Calculated properties

- CoNiSi2 [Pmc21]: LDA (remark: doubtful: it includes the strain energy of another functional's geometry) formation energy per atom -0.56 eV/atom
- CuAu-ordered GaP0.5As0.5 [P-4m2, tetragonal], fixed Al2PAs cell: SevenNet-0 (machine-learned potential) isotropic shear modulus μ (Hill approximation) 29.67 GPa, Hill-averaged Young's modulus 77.79 GPa, C11 108.5 GPa, C12 39.41 GPa, C13 53.78 GPa, C33 106.6 GPa
- hcp copper [P6_3/mmc, hexagonal], under uniaxial strain of +2% in the [11-20] direction: EAM (force field) mean atomic volume 11.8 Å3/atom [expt.: unstrained Cu (Fm-3m): volume 11.49 Å³/atom (180 K, diffraction)]
- TiTaC2 (titanium tantalum carbide) [Pmmn, orthorhombic], applied [001]–[100] shear of +1.5%: PBEsol (remark: without LO-TO splitting) highest Γ-point phonon frequency 681 cm^-1
- intermetallic AuAgIn [R3m, rhombohedral]: PBEsol mean atomic volume 18.7 Å3/atom
- NaCl-type thallium(I) iodide: MACE-MPA-0 (machine-learned potential) mean atomic volume 45.5 Å3/atom [expt.: TlI (Pm-3m): volume 36.99 Å³/atom (diffraction)]
- ordered In0.5Ga0.5S, nanosheet, +2% in-plane biaxial strain: PET-MAD-S 1.6 (machine-learned potential) (remark: without LO-TO splitting) highest Γ-point phonon frequency 317 cm^-1
- HfSi5C6 [P3m1]: HSE06 calculated band gap E_g 1.81 eV
- Mg4SnGeSi2N8 [P1, triclinic], under uniaxial strain of +1% in the [001] direction: HSE06+D3(BJ) calculated minimum direct band gap 4.165 eV
- Cs4Pb3GeBr12 [Im-3m, cubic]: r2SCAN ρ 4.549 g/cc, average nearest-neighbour interatomic distance 3.124 Å, lattice parameter a 11.68 Å, mean Ge-site bond distance (CN = 6) 2.810 Å
- cubic Laves phase LaAl2 [Fd-3m], at 3 GPa: PBEsol calculated band gap E_g 0.00 eV [expt.: LaAl2 (Fd-3m) at ambient pressure: band gap 0 eV (a metal, no gap)]
- intermetallic RuNiGaAl [P4mm, tetragonal]: LDA DOS within ~0.2 eV of E_F 0.343 states/eV per atom, ⟨v_F⟩ 5.399 10⁵ m/s
- HfPdSi2 (hafnium palladium silicide) [Pmc2_1, orthorhombic]: PET-OMat-S (machine-learned potential) mean atomic volume 16.3 Å3/atom
- HfTi2SiO8 [Pmmm], at 5 GPa: PBE mean atomic volume 10.4 Å3/atom
- AuInTe2 (gold indium telluride) [P3m1, trigonal]: PBEsol (remark: doubtful) ⟨v_F⟩ 3.324 10⁵ m/s
- TiSi2O6 [C222, orthorhombic], at 6 GPa: HSE06 calculated minimum direct band gap 6.142 eV
- rock salt silver chloride [Fm-3m, cubic], biaxial ε_∥ = +0.5%, (001) plane: LDA static dielectric constant 11.6 [expt.: unstrained AgCl (Fm-3m): static permittivity 12.3 (at 2 MHz)]
- Pb2SnTiO6 (lead tin titanium oxide) [P4/mmm, tetragonal]: PBEsol formation energy per atom -1.90 eV/atom
- tin monoxide [Cmc2_1, orthorhombic]: LDA (VWN) calculated band gap E_g 1.27 eV [expt.: SnO (P4/nmm): band gap 0.7 eV]
- tetragonal bismuth chloride oxide [P4/nmm, tetragonal], at 4 GPa: PET-OMat-S+D3(BJ) (machine-learned potential) mean atomic volume 17.5 Å3/atom [expt.: BiOCl (P4/nmm) at ambient pressure: volume 18.59 Å³/atom (diffraction)]
- intermetallic Fe2PtPd [Pmmm, orthorhombic], fixed Fe2PtNi cell: PBEsol average nearest-neighbour interatomic distance 2.574 Å, mean Pd-site bond distance (CN = 12) 2.581 Å
- alpha-cristobalite-like carbon dioxide: LDA (remark: without LO-TO splitting) highest Γ-point phonon frequency 1281 cm^-1 [expt.: CO2 (alpha-CO2 (cubic), Pa-3): highest zone-centre phonon 2344 cm⁻¹ (film, 65 K, infrared transmission spectroscopy)]
- intermetallic RuCu2Al6 [I4/mmm, tetragonal], at 3 GPa: LDA DOS within ~0.2 eV of E_F 0.411 states/eV per atom
- SrAl2HfO6 (strontium aluminum hafnium oxide) [R32, rhombohedral]: PBEsol lattice parameter a 5.269 Å, unit cell dimension c 12.74 Å, ρ 6.765 g/cc, average nearest-neighbour interatomic distance 1.958 Å
- LiCuInGaO4 [P3m1, trigonal]: PBE calculated band gap E_g 0.18 eV
- BeSiCSe, nanosheet, fixed BeSiCTe cell: r2SCAN calculated band gap E_g 1.16 eV
- PtNi3Ti2Si2 (platinum nickel titanium silicide) [Pm, monoclinic]: r2SCAN DOS within ~0.2 eV of E_F 0.437 states/eV per atom
- Ni3PdGeSi3 [Pm]: r2SCAN (remark: doubtful: it includes the strain energy of another functional's geometry) formation energy per atom -0.41 eV/atom
- CdHg2S3 [Imm2]: PBEsol ρ 6.676 g/cc, average nearest-neighbour interatomic distance 2.535 Å, lattice parameter a 4.155 Å, b-axis lattice constant 12.45 Å, unit cell dimension c 5.864 Å, mean S-site bond distance (CN = 4) 2.542 Å
- YSc2Ga2N5 [Imm2]: PBEsol (remark: doubtful: it includes the strain energy of another functional's geometry) formation energy per atom -1.16 eV/atom
- YSc2In3N6 (yttrium scandium indium nitride) [I4mm, tetragonal]: HSE06 (remark: doubtful: it includes the strain energy of another functional's geometry) relative energy taking the P4mm atomic ordering with 40% unlike-species pairs as zero -4.151 meV atom⁻¹
- SrGaSnH (strontium gallium tin hydride) [P3m1, trigonal], fixed SrGaGeH cell: r2SCAN (remark: without LO-TO splitting) highest Γ-point phonon frequency 1306 cm^-1